Simulation summary

crystal  symmetry  system  functional  remark  result  lab value
GeSb₂Se₂Te₂  No. 160  +2% uniaxial strain along [11-20]  rev-vdW-DF2  -  strain energy 1.911 meV per atom; uniaxial stress (+ tensile, − compressive) 1.069 GPa  -
NiSe  P42/mmc  -  LDA  -  mean carrier speed at the Fermi energy 1.955 10⁵ m/s  -
cubic boron arsenide  No. 216  at 3 GPa  HSE06  -  calculated lowest direct bandgap 4.168 eV  BAs (F-43m) at ambient pressure: smallest direct gap 4.12 eV (298 K, ellipsometry)
MgTe  P63mc  -  PBE  -  effective mass of electrons 0.17 m_e  -
GaAlO₃  No. 161  +0.5% biaxial strain in the (0001) plane  LDA  -  a 4.875 angstrom; length of lattice vector c 13.05 angstrom; density 5.369 g cm⁻³; average nearest-neighbor distance ⟨d_NN⟩ 1.876 angstrom; shortest center-to-vertex distance in the O coordination polyhedron 1.868 angstrom; longest O–neighbour distance in the first coordination sphere 2.077 angstrom  -
ordered Hf₀.₇₅Ti₀.₂₅O₂  No. 25  -  HSE06  doubtful: it includes the strain energy of another functional's geometry  energy relative to the Immm ordering 3.657 meV per atom  -
RbRe2O6  Fd-3m  -  PBEsol  doubtful  largest local spin magnetic moment μ_spin 0.752 Bohr magnetons  -
hcp Ag  P63/mmc  +1.5% biaxial strain in the (0001) plane  PBE  -  softest optical mode frequency at q = 0 (negative if unstable) 68.37 cm^-1  -
lithium metasilicate  No. 36  -3.6% biaxial strain in the (001) plane  rigid-ion Morse (force field)  -  mean atomic volume 10 A^3/atom  unstrained Li2SiO3 (Cmc21): volume 9.84 Å³/atom (diffraction)
Hf₂TiSiO₈  No. 119  -  PBEsol  -  mean atomic volume 11 A^3/atom  -
PtCu2Ti  F-43m  -  SevenNet-0 (machine-learned potential)  -  softest optical mode frequency at q = 0 (negative if unstable) 82.47 cm^-1  -
manganese metavanadate  No. 12  at 16 GPa  PBE+U  -  total magnetic moment per atom 0.6 μB/atom  -
zinc-blende GaAs  F-43m  -4.5% uniaxial strain along [111]  bond-order (force field)  -  strain energy 17.26 meV per atom; uniaxial stress (+ tensile, − compressive) -5.312 GPa  -
ordered In₀.₅Ga₀.₅AlO₃  No. 8  +1% uniaxial strain along [100], other dimensions held  PBE  doubtful  harmonic average of the effective mass of holes over crystal directions 3.903 m_e  -
rock-salt HfC  Fm-3m  +3% biaxial strain in the (110) plane  PBE  -  softest optical mode frequency at q = 0 (negative if unstable) 352.2 cm^-1  -
InGaO₃  No. 194  -  PBE  without LO-TO splitting  highest optical phonon frequency at Γ 624 cm^-1  -